First-principles data

We ran rev-vdW-DF2 on Se2Br [C2/m] (on the lattice of Se2Cl) and found that its shear modulus (Hill average) is 14.99 GPa, its Young's modulus (Hill average) is 39.78 GPa and its Poisson's ratio (Hill average) is 0.327.
When MgVO2 [C2/m] is calculated with r²SCAN, the formation energy is -2.64 eV per atom.
When cubic O8 Ti1 Zr3 [P-43m] is calculated with GGA-PBEsol (remark: doubtful), the mean electron effective mass is 2.52 electron masses.
We ran vdW-DF2 on monoclinic As1 In4 P1 Sb2 [C2] (remark: doubtful: it includes the strain energy of another functional's geometry) and found that its formation energy is -0.08 eV per atom.
When monoclinic Br4 Cl2 Ru1 Tl2 [C2/m] ((010) plane strained biaxially by -1.5%) is calculated with HSE, the largest spin moment on one atom is 1.617 μB.
We ran r²SCAN on orthorhombic Cu2 Ge1 S3 [Imm2] and found that its volume is 18.3 Å³ per atom.
We ran MACE-MPA-0 (machine-learned potential) on monoclinic In2 K1 Na1 O2 [Cm] and found that its formation energy is -1.14 eV per atom.
When C23H11F5O2S2 [P-1] (at 1 GPa) is calculated with HSE06+D3(BJ), the calculated smallest direct gap is 2.373 eV.
We ran OFR2 on trigonal Ca1 Pb2 S3 [P-3m1] and found that its calculated band gap is 1.21 eV.
We ran SevenNet-0 (machine-learned potential) on rhombohedral Ga1 Rh1 Te8 V3 [R3m] and found that its bulk modulus is 24 GPa.
When In3AlN2As2 [P3m1] is calculated with HSE, the volume is 19.9 Å³ per atom.
When L12 Mn₃Ge [Pm-3m] is calculated with TM, the volume is 11.7 Å³ per atom.
We ran r²SCAN on triclinic Cu2 S1 Se3 Sn1 Zn1 [P1] and found that its volume is 22.2 Å³ per atom.
When In2CaGe [Fm-3m] (on the lattice of Li2CaGe) is calculated with r²SCAN, the density of states within about 0.2 eV of the Fermi level is 0.377 states/eV per atom, the mean Fermi velocity is 10.07 10⁵ m/s, the elastic constant C11 is 113.2 GPa, the elastic constant C12 is 183.5 GPa and the elastic constant C44 is 55.27 GPa.
We ran DD-RSH-CAM on rhombohedral Ca1 I3 In1 [R3m] and found that its calculated smallest direct gap is 5.225 eV.
When orthorhombic Ba1 Cd1 Ga2 Zn1 [Imm2] is calculated with HSE, the lowest optical phonon at the zone centre (negative if imaginary) is 67.99 cm⁻¹.
We ran GGA-PBEsol on Bi2InO4F [C2/m] (-1.6% biaxial strain in the (001) plane) and found that its median energy of the optical transitions is 6.100 eV, its energy relative to the unstrained cell is 4.939 meV/atom and its mean in-plane stress, positive in tension is -3.191 GPa.
We ran r²SCAN on rhombohedral Sn3 Te5 Zn2 [R-3m] (under an applied pressure of 6 GPa) and found that its volume is 25.8 Å³ per atom.
We ran r²SCAN on RuAl3 [P63/mmc] and found that its bulk modulus is 152 GPa.
When rhombohedral Hg2 Mg2 S1 Se3 [R3m] is calculated with WC (remark: doubtful: the gap is so narrow that the bands may be inverted), the hole mass (harmonic mean over directions) is 0.125 m_e.
We ran GGA-PBEsol on monoclinic Cs1 Se2 Ti1 [C2/c] ((100) plane strained biaxially by -3%) and found that its largest spin moment on one atom is 0.815 μB, its energy relative to the unstrained cell is 7.639 meV/atom and its mean in-plane stress, positive in tension is -1.165 GPa.
We ran MACE-MPA-0 (machine-learned potential) on orthorhombic Cu1 La2 N3 [Immm] and found that its bulk modulus is 134 GPa.
When tetragonal Al1 Au2 Cu5 [I4/mmm] is calculated with GGA-PBEsol, the lowest optical phonon at the zone centre (negative if imaginary) is 62.94 cm⁻¹.
We ran HSE06+D3(BJ) on monoclinic C₆H₂Cl₂O₄ [P2₁/c] (under an applied pressure of 3 GPa) and found that its calculated band gap is 1.83 eV.
When monoclinic F1 O4 P1 W1 [C2/c] (+2% biaxial strain parallel to (001), zero out-of-plane strain) is calculated with r²SCAN, the mean distance to the nearest neighbour is 1.668 Å, the shortest distance from W to its first shell of neighbours is 1.998 Å and the longest distance from W to its first shell of neighbours is 2.006 Å.
We ran r²SCAN on TaNbV2S6 [R3] (remark: doubtful: it includes the strain energy of another functional's geometry) and found that its formation energy is -1.09 eV per atom.
When PtCu2 [C2/m] (at 16 GPa) is calculated with GGA-PBEsol, the volume is 11.8 Å³ per atom.
When orthorhombic Ag1 C1 N1 Te1 [Pnnm] is calculated with MACE-MPA-0 (machine-learned potential), the volume is 26.6 Å³ per atom.
We ran r²SCAN on NiPtBi2O8 [P2/m] (remark: doubtful: the average over energy may be far from the value at the Fermi level itself, and can even change the other way) and found that its density of states within about 0.4 eV of the Fermi level is 0.206 states/eV per atom.
When Ca1 Mn2 Sb2 (P-3m1) is measured, the ordered moment is 3.38 μB (for Mn, by neutron diffraction, on a powder, where another study found 2.8 μB). We ran r²SCAN on trigonal Ca1 Mn2 Sb2 [P-3m1] (lattice parameters set to CaMn₂Bi₂ values) and found that its density of states within about 0.2 eV of the Fermi level is 0.269 states/eV per atom, its spin polarisation near the Fermi level is -69.52 % and its largest spin moment on one atom is 4.424 μB.
We ran GGA-PBEsol on rhombohedral Al2 Ba1 O6 Sn1 [R-3] and found that its calculated band gap is 3.67 eV.
When orthorhombic Hf2 Mo1 N5 Ti1 W1 [Imm2] is calculated with GGA-PBEsol, the density is 12.02 g/cm³, the mean distance to the nearest neighbour is 2.150 Å, the lattice constant a is 3.084 Å, the lattice constant b is 4.324 Å, the lattice constant c is 15.64 Å and the mean distance from the Mo site to its 6 nearest neighbours is 2.168 Å.